{"compound": "intermetallic TiCu₅", "space_group": "F4̄3m", "method": "DFT (r2SCAN)", "mean atomic volume [Å³ per atom]": 12.5}
{"compound": "copper cadmium gallium telluride (CuCd₂GaTe₄)", "space_group": "I4̄2m", "method": "HSE06+D3", "mean atomic volume [Å³ per atom]": 29.7}
{"compound": "TaBr4Cl", "space_group": "P-1", "method": "hybrid DFT (HSE06)", "mean atomic volume [Å³ per atom]": 39.9}
{"compound": "thallium tin sulfide (Tl₄SnS₄)", "space_group": "P2₁/c", "method": "hybrid DFT (HSE06)", "mean atomic volume [Å³ per atom]": 30.9, "expt.": "volume 28.52 Å³/atom (293 K, diffraction)"}
{"compound": "cobalt ruthenium sulfide (CoRu₂S₄)", "space_group": "R3m", "method": "DFT (r2SCAN)", "mean atomic volume [Å³ per atom]": 16.3}
{"compound": "CaYAlSiO6", "space_group": "Pc", "method": "DFT (r2SCAN)", "mean atomic volume [Å³ per atom]": 9.7}
{"compound": "La₃AsS₂", "space_group": "Immm", "method": "DFT (r2SCAN)", "mean atomic volume [Å³ per atom]": 27.0}
{"compound": "CaPrSi3", "space_group": "Cmcm", "method": "DFT (r2SCAN)", "mean atomic volume [Å³ per atom]": 21.9}